crystal	space group	case	method	remark	result	lab value
GaAl2As3	P3m1	-	LDA	-	volume 22.3 Å³/atom	-
YAlO3	R32	-	PBEsol	-	calculated band gap 4.18 eV	-
cubic VMnNiGa	P-43m	-	PBE	-	lattice constant a 5.781 Å	-
trigonal Se (selenium)	P3_221	-	HSE06@PBE	-	calculated smallest direct gap 1.893 eV	Se (β, P21/c): band gap = 1.74 eV
orthorhombic MnFeNi2	Cmmm	biaxial ε∥ = -1.2%, (100) plane	PET-OMat-S (machine-learned potential)	-	volume 11.4 Å³/atom	-
InGaAsSb	R3m	-1% biaxial strain in the (0001) plane	PBE	-	calculated band gap 0.00 eV	-
Ba2Co2Pd3Al4	Cmce	-	PBE	-	net magnetic moment 0.00 μB/atom	-
chalcopyrite magnesium germanium arsenide	-	-	PBE+D3(BJ)	-	mean electron effective mass 0.06 m_e	-
tetragonal Li2PbSb2O7	I4/mmm	-	MACE-MPA-0 (machine-learned potential)	without LO-TO splitting	highest zone-center phonon frequency 704 cm-1	-
GeSe (germanium selenide)	-	two-dimensional crystal, isotropic in-plane strain of +1.5%	HSEsol	-	calculated band gap 1.09 eV	-
AuInCl4	C2/m	-	PBE+D3(BJ)	-	mean distance from the Au site to its 6 nearest neighbours 2.790 Å	-
hexagonal CaHCl (calcium hydride chloride)	P6_3/mmc	-	PBE	-	volume 17.5 Å³/atom	CaHCl (P4/nmm): volume = 16.96 Å³/atom (diffraction)
alpha-sodium hydroxide	Cmcm	unrelaxed symmetry: Cmcm	PBEsol+D3	doubtful: it relaxed to a cell whose proportions differ from the given one's by over 8%	calculated band gap 3.18 eV	-
SrPbRu2O6	I-42m	+1.6% biaxial strain in the (100) plane	PBE	-	volume 12.7 Å³/atom	-
monoclinic LaScTa2O8	Cm	-	PBEsol	-	volume 13.3 Å³/atom	-
tetragonal CaMgW2Se8	I-4	-	MS2	doubtful: the gap is so narrow that the bands may be crossed or inverted	calculated smallest direct gap 0.324 eV	-
Sb2Ga3AlP6	P1	-	PET-OMat-S (machine-learned potential)	-	lowest optical phonon at the zone centre (negative if imaginary) 48.41 cm⁻¹	-
hexagonal Cs2YAsSe	P-6m2	-	PBEsol	-	lowest optical phonon at the zone centre (negative if imaginary) -51.66 cm⁻¹	-
B2 AuMg	Pm-3m	-	PBEsol	-	density of states within about 0.2 eV of the Fermi level 0.289 states/eV per atom; mean Fermi velocity 13.34 10⁵ m/s	-
GaAl5P3As3	Cm	-	PBE	-	mean distance from the Ga site to its 4 nearest neighbours 2.452 Å	-
rhombohedral potassium niobate	-	-	PBE	-	lattice constant a 5.735 Å; lattice constant c 7.060 Å; density 4.459 g/cm³; mean distance to the nearest neighbour 2.071 Å	KNbO3 (rhombic, Amm2): density = 4.64 g/cm³
hexagonal Co3Si	P6_3/mmc	(0001)-layered antiferromagnetic order	optB88-vdW	-	density of states within about 0.2 eV of the Fermi level 1.087 states/eV per atom; largest spin moment on one atom 0.000 μB	-
monoclinic HfTi2TaSi8	Pm	-	PET-OMAD-S (machine-learned potential)	-	lowest optical phonon at the zone centre (negative if imaginary) 116.6 cm⁻¹	-
In8Te3Se2S3	P4mm	-	LDA	-	density of states within about 0.4 eV of the Fermi level 0.459 states/eV per atom	-